{"formula": "Ga2NAs", "sg": "Pm", "case": "neutral As vacancy (site 3 of 3), 24-atom cell, from the pure elements", "xc": "BEEF-vdW", "remark": "doubtful: it includes the strain energy of another functional's geometry", "E_f [eV]": 0.86}
{"formula": "ordered Sn0.5Ge0.5O2", "sg": "Cmmm, no. 65", "case": "Ga_Ge center, 1 in 8", "xc": "HSE06", "remark": "doubtful: it includes the strain energy of another functional's geometry", "substitutional energy [eV]": 2.16}
{"formula": "(11-20)-oriented PtAg2Cu4 surface", "sg": "R3m, no. 160", "case": "6.8 Å film", "xc": "r²SCAN", "average distance from each atom to its closest neighbor [Å]": 2.520, "film thickness measured between the outermost atomic centers [Å]": 5.838, "minimum interatomic distance [Å]": 2.365}
{"formula": "(010)-oriented Ga4NP2As surface", "sg": "Cm, no. 8", "case": "7.4 Å film", "xc": "r²SCAN", "VBM depth below vacuum [eV]": 5.63}
{"formula": "AuCuIn", "sg": "I4mm, no. 107", "xc": "HSE06", "DOS near EF (about ±0.2 eV) [states/eV per atom]": 0.238, "average vF [10⁵ m/s]": 13.72}
{"formula": "Rb4NiO4", "sg": "C2/m, no. 12", "case": "V_Rb⁰ center (4-fold site), 36-atom cell", "xc": "HSE06", "DOS near EF (about ±0.4 eV) [states/eV per atom]": 0.143, "DOS spin polarization near EF [%]": -74.89, "net spin magnetization integrated over the cell [μB]": 9, "highest spin moment of any atom [μB]": 1.124}
{"formula": "TiCuAl5", "sg": "R3m, no. 160", "case": "Zr_Ti center, 1 in 4", "xc": "optB88-vdW", "remark": "doubtful: it includes the strain energy of another functional's geometry", "substitutional energy [eV]": 0.11}
{"formula": "(110)-oriented V3W3N4 surface", "sg": "P4mm, no. 99", "case": "8.2 Å film", "xc": "HSE06", "theoretical bandgap energy [eV]": 0.00}
{"formula": "InGa5P3As3", "sg": "P3m1, no. 156", "case": "Li_i⁰ center, 36-atom cell, from the pure elements", "xc": "r2SCAN+D3(BJ)", "E_f [eV]": 0.50}
{"formula": "SbTe", "sg": "P-3m1, no. 164", "xc": "r2SCAN+rVV10", "a [Å]": 4.307, "cell parameter along the c axis [Å]": 24.23, "expt.": "a = 4.26, c = 23.9 Å (BiSe type)"}
{"formula": "α-Cu3V2O8", "sg": "P-1", "case": "Ta substituting for V, 1 in 4", "xc": "HSE06", "theoretical maximum bandgap in the neighbourhood of the Fermi energy [eV]": 2.862, "theoretical E_gap (HOMO-LUMO) [eV]": 2.862, "net spin magnetization integrated over the cell [μB]": 6, "highest spin moment of any atom [μB]": 0.760, "expt.": "undoped Cu3V2O8 (P-1): band gap = 2.18 eV (powder, diffuse reflectance)"}
{"formula": "Rh3Pd", "sg": "P4/mmm, no. 123", "xc": "BLYP", "DOS near EF (about ±0.2 eV) [states/eV per atom]": 1.518, "average vF [10⁵ m/s]": 3.518}